We ran SCAN on HfNbO4 (hafnium niobium oxide) (I-4m2) (P = 16 GPa) and found that its computed energy band gap is 0.00 eV. We ran DD-r2SCANH on MgCdZn2S4 (magnesium cadmium zinc sulfide) (P-42m) (-2% equibiaxial strain in (001)) and found that its computed energy band gap is 3.81 eV. We ran mBEEF on Hf3CN2 (P-3m1) and found that its computed energy band gap is 0.00 eV. When HfTaMo2C4 (hafnium tantalum molybdenum carbide) (Cmmm) is calculated with HSE06, the computed energy band gap is 0.00 eV. In the lab, GaP (P63mc) shows a band gap of 2.19 eV (nanostructure, film, 10 K, photoluminescence excitation). When wurtzite GaP (P63mc) (+1.5% biaxial strain in the (11-20) plane) is calculated with HSE06, the computed energy band gap is 2.05 eV. When LaCuIn2Si (Imm2) is calculated with HSE06, the computed energy band gap is 0.00 eV. When InSiS3 (P-31m) (+1% biaxial strain in the (0001) plane) is calculated with vdW-DF3-opt2, the computed energy band gap is 0.91 eV. When intermetallic Ta2RhAl3 (P63/mmc) is calculated with HSE06, the computed energy band gap is 0.00 eV. In the lab, unstrained WO3 (phase not stated) shows a band gap of 2.8 eV (indirect, approximate). When WO3 (tungsten trioxide) (P4/nmm) (+4.5% shear deformation between [001] and [110]) is calculated with AM05, the computed energy band gap is 0.55 eV. When intermetallic InGa2 (I41/amd) is calculated with HSE06, the computed energy band gap is 0.00 eV. We ran rVV10 on Zn4Se2STe (Pm) and found that its computed energy band gap is 0.95 eV. When Hf3N4 (cubic Th3P4 type, I-43d) is measured, the band gap is 1.8 eV (nearly direct; spectroscopy combined with theory, soft X-ray spectroscopy). When Hf3N4 (hafnium(IV) nitride) (R-3m) is calculated with HISS, the computed energy band gap is 2.43 eV.